First-principles data

## TiSiO4 [Cmmm]
GGA-PBEsol results
remark: doubtful
static relative permittivity: 103.3
expt.: Ti0.5Si0.5O2 (alloy): static permittivity = 23 (sol-gel film calcined at 600 C, 0.5 kHz to 13 MHz, approximate)

## CdGa2S4 [Fd-3m], on the lattice of CdAl2S4
GGA-PBEsol results
static relative permittivity: 14.0
expt.: unstrained CdGa2S4 (I-4): static permittivity = 9.6 (along c, 300 K)

## trigonal K2GeF6, -0.5% [0001] uniaxial strain
GGA-PBEsol results
static relative permittivity: 7.3

## hafnium zirconium oxide (HfZr3O8) [C222], under biaxial strain of +3% in the (100) plane
DFT-LDA results
static relative permittivity: 14.1

## 4H-SiC [P63mc], -0.5% uniaxial strain along [0001]
GGA-PBEsol results
static relative permittivity: 10.6
expt.: unstrained SiC (4H, P63mc): static permittivity = 10

## chalcopyrite AgAlTe2, +3% [100] uniaxial strain
r²SCAN results
static relative permittivity: 9.6

## perovskite KZnF3 [Pm-3m], -2% [001] uniaxial strain
GGA-PBEsol results
static relative permittivity: 9.5
expt.: unstrained KZnF3 (Pm-3m): static permittivity = 8.6 (single crystal, infrared reflectivity at room temperature)

## lanthanum aluminum oxide (LaAlO3) [P21/m]
GGA-PBEsol results
static relative permittivity: 14.8
expt.: LaAlO3 (phase not stated): static permittivity = 23.4 (microwave substrate)

## beta-Li3N, under biaxial strain of +1.5% in the (10-10) plane
DFT-LDA results
static relative permittivity: 12.8
expt.: unstrained Li3N (P6/mmm): static permittivity = 6 (along c, infrared reflectivity)

## potassium titanium fluoride (K2TiF6) [P-3m1], +4.5% shear, axes [11-20] and [1-100]
r²SCAN results
static relative permittivity: 7.8

## magnesium zinc oxide (Mg5ZnO6) [P31m], pressure: 20 GPa
GGA-PBEsol results
static relative permittivity: 6.4

## YGa3N4 [Pm]
GGA-PBE results
static relative permittivity: 12.9

## InI3O9 [P63]
r²SCAN results
static relative permittivity: 6.9

## wurtzite BeO [P63mc], +3.6% biaxial strain in the (0001) plane, other dimensions held
GGA-PBE results
static relative permittivity: 8.3
expt.: unstrained BeO (P63mc): static permittivity = 6.7 (at 10 GHz)

## cubic La2O3, ε_biax = +2.4% in the (111) plane, all other strains zero
r²SCAN results
static relative permittivity: 20.4
expt.: La2O3 (Ia-3): static permittivity = 17 (film, electrical measurement)

## gallium aluminum arsenide (Ga2AlAs3) [P3m1]
DFT-LDA results
remark: doubtful
static relative permittivity: 14.6

## BeTeO4 [I-4]
GGA-PBEsol results
static relative permittivity: 5.6

## indium aluminum nitride (In2AlN3) [P-3m1], pressure: 8 GPa
GGA-PBE results
remark: doubtful
static relative permittivity: 30.2

## type-VIII clathrate Si, +2.4% [001] uniaxial strain
GGA-PBE results
static relative permittivity: 12.2
expt.: unstrained Si (Fd-3m): static permittivity = 11.8 (DC)

## Mg2SSe [P-4m2]
GGA-PBEsol results
static relative permittivity: 7.0

## K4ZnSbAs [R3m]
GGA-PBE results
remark: doubtful
static relative permittivity: 9.1

## potassium lithium tantalum oxide (KLiTa2O6) [R3], under biaxial strain of -0.75% in the (0001) plane
GGA-PBEsol results
static relative permittivity: 64.8

## KCaCO3F [P-6m2], under biaxial strain of -1.2% in the (0001) plane
GGA-PBEsol results
static relative permittivity: 7.7

## cubic RbZnF3
GGA-PBEsol results
static relative permittivity: 8.2

## tetragonal GeO2, -0.75% [001] uniaxial strain
GGA-PBEsol results
static relative permittivity: 14.0
expt.: unstrained GeO2 (P42/mnm): static permittivity = 14.5 (single crystal, in the basal plane, infrared reflectance)

## SnSiO4 [F-43m]
GGA-PBEsol results
static relative permittivity: 4.4

## Rb2ClBr [P4/mmm], +1.5% biaxial strain in the (001) plane
GGA-PBE results
static relative permittivity: 11.0

## SnGe2SiO8 [Pmmm], ε_biax = +1.5% in the (001) plane, all other strains zero
GGA-PBE results
remark: doubtful
static relative permittivity: 23.4

## indium scandium oxide (InScO3) [R3m], at the lattice parameters of InAlO3
GGA-PBEsol results
static relative permittivity: 16.2

## tetragonal LiInO2, under biaxial strain of +3.6% in the (100) plane
GGA-PBEsol results
static relative permittivity: 35.9

## TiSiC2 [R3m]
r²SCAN results
static relative permittivity: 18.0

## t-HfO2, pressure: 7.5 GPa
GGA-PBE results
remark: doubtful
static relative permittivity: 52.3
expt.: HfO2 (phase not stated) at ambient pressure: static permittivity = 21 (approximate value)